MnPt2Zn8 (Immm), (010) surface, 3.5 Å film / optB88-vdW (remark: not the ground state) / magnetic moment 0.4 μB per atom
monoclinic MgY$_3$Ni$_8$ (Cm), neutral v$_{\mathrm{Y}}$ (next to 3 Mg, 12 Ni and 1 Y), pure-element reservoirs, 36-atom supercell / BEEF-vdW (remark: doubtful: it includes the strain energy of another functional's geometry) / energy of formation 2.0 eV
orthorhombic Ir$_2$S$_3$ (Pbcn), (010) facet, d$_{slab}$ = 9.0 Å / mBEEF (remark: doubtful: the gap is so narrow that the bands may be crossed or inverted) / computed energy gap 0.1 eV
monoclinic Hf$_4$ZrS$_4$Se$_6$ (Cm) / LDA (remark: doubtful: it includes the strain energy of another functional's geometry) / heat of formation -1.5 eV/atom
trigonal TiSn$_3$S$_2$Se$_6$ (P3m1) / HISS / computed largest spacing between adjacent energy levels near the Fermi level 1.067 eV / computed energy gap between occupied and unoccupied states 1.067 eV
orthorhombic Ti$_5$TaRu$_6$ (Immm), neutral Ta$_{\mathrm{Ru}}$ (next to 2 Ta and 6 Ti), simulation box of 24 atoms / r²SCAN (remark: doubtful: the average over energy may be far from the value at the Fermi level itself, and can even change the other way) / mean density of states in a window of roughly ±0.4 eV centred on E$_F$ 0.339 states/eV per atom
monoclinic ZnCN$_2$ (C2), Ge$_{\mathrm{N}}$, 1 out of 16 / RS-DDH (remark: doubtful) / computed largest spacing between adjacent energy levels near the Fermi level 2.326 eV [expt.: undoped ZnCN2 (I-42d): band gap = 4.32 eV (indirect gap)]
B1 NbC / HSE / mean density of states in a window of roughly ±0.4 eV centred on E$_F$ 0.294 states/eV per atom
ScRhGa5 (P4/mmm), Ni substituting for Rh, 1 in 4 / MACE-MPA-0 (machine-learned potential) / substitution energy E$_{sub}$ 0.8 eV
triclinic GaSn$_7$Si$_6$Ge$_{10}$ (P1), closely spaced dopants / SOGGA (remark: doubtful: it includes the strain energy of another functional's geometry) / pair interaction energy E$_{int}$ (negative values indicate attraction) 0.197 eV
hexagonal Sc$_4$GaGeC$_2$ (P$\bar{6}$m2), (11$\bar{2}$0) facet, d$_{slab}$ = 8.2 Å / GGA-PBEsol / surface energy σ 1.5 J m-2
orthorhombic Ni$_3$Cu$_2$Ga (Cmmm) / MACE-MPA-0 (machine-learned potential) (remark: without LO-TO splitting) / maximum zone-center phonon frequency (no LO-TO splitting) 246 cm-1
tetragonal TaCoAl$_5$ (P4/mmm), Pd$_{\mathrm{Co}}$, 1 out of 4 / GGA-PBEsol / substitution energy E$_{sub}$ 0.0 eV
LaVO3 (Pnma), (100) surface, 5.5 Å film / HSE (remark: not the ground state) / VBM depth below vacuum 3.9 eV
triclinic La$_5$B$_2$N$_4$O$_2$ (P$\bar{1}$), neutral v$_{\mathrm{O}}$, simulation box of 26 atoms / HSE12s / mean density of states in a window of roughly ±0.4 eV centred on E$_F$ 0.222 states/eV per atom
Sb₂Ga₂STeSe₄ (Cm) / HSE06+D3(BJ) / computed energy gap 0.6 eV